{"compound": "honeycomb Na2IrO3", "method": "AM05", "spin moment per Ir atom [μB]": 0.44, "lab value": "ordered moment 0.22 μB (for Ir, zigzag order, neutron diffraction)"}
{"compound": "post-perovskite CaIrO3", "method": "r2SCAN+D3", "spin moment per Ir atom [μB]": 0.41}
{"compound": "HoIr", "space_group": "Pm-3m", "method": "optB86b-vdW", "remark": "4f moments left out", "spin moment per Ir atom [μB]": 0.00}
{"compound": "CsCl-type ZrIr", "method": "GGA-PBE", "spin moment per Ir atom [μB]": 0.00}
{"compound": "B2 YIr", "method": "MS2", "spin moment per Ir atom [μB]": 0.00}
{"compound": "BaIrO3", "space_group": "Pm-3m", "method": "GGA-PBE", "spin moment per Ir atom [μB]": 0.00}
{"compound": "α-Li2IrO3", "space_group": "C2/m", "method": "vdW-DF-cx", "spin moment per Ir atom [μB]": 0.50, "lab value": "ordered moment 0.4 μB (for Ir, 5.9 K, neutron powder diffraction)"}
{"compound": "rutile IrO2", "method": "GGA-PBEsol", "spin moment per Ir atom [μB]": 0.00}
{"compound": "B2 LuIr", "method": "SCAN", "spin moment per Ir atom [μB]": 0.00}